First-principles data

compound & space group & method & atomic volume [Å³/atom] & lab value \\
\hline
Nb5Pt6Sn6 & C222 & PBE & 22 & - \\
Ba$_{2}$Si & Pnma, #62 & PBE & 39 & - \\
rock-salt TmAs & - & PBE & 24 & volume 23.28 Å³/atom (diffraction) \\
monoclinic Ba$_2$Mn(HPO$_4$)$_2$(H$_2$PO$_4$)$_2$ & P2$_1$/c & r2SCAN+U+rVV10 & 11 & volume 11.32 Å³/atom (173 K, diffraction) \\
ScHoO$_{3}$ & Pnma, #62 & PBE & 12 & volume 12.26 Å³/atom (diffraction) \\
YbPtF6 & R-3 & r2SCAN & 15 & - \\
ZnRuBaSb$_{2}$ & P4/nmm, #129 & r2SCAN & 26 & - \\
NiAuF6 & R-3 & r2SCAN+U & 13 & - \\
LiNa$_{4}$Te$_{3}$ & I4/mcm, #140 & r2SCAN+rVV10 & 26 & - \\
TiCuNaF$_{7}$ & Imma, #74 & r2SCAN & 14 & - \\
CoMnH & P4/mmm, #123 & PBE & 8 & - \\
LuCu3S3 & R-3 & r2SCAN & 17 & - \\
NbLuSr$_{2}$O$_{6}$ & P2$_{1}$/c, #14 & HSE06 & 14 & - \\
Cs$_{3}$As & Cmcm, #63 & r2SCAN & 44 & Cs3As (P63cm): volume 46.77 Å³/atom (293 K, diffraction) \\
MnCuTlO$_{2}$ & Ima2, #46 & r2SCAN & 15 & - \\
RbCsTeF$_{6}$ & P3, #143 & r2SCAN0 & 19 & - \\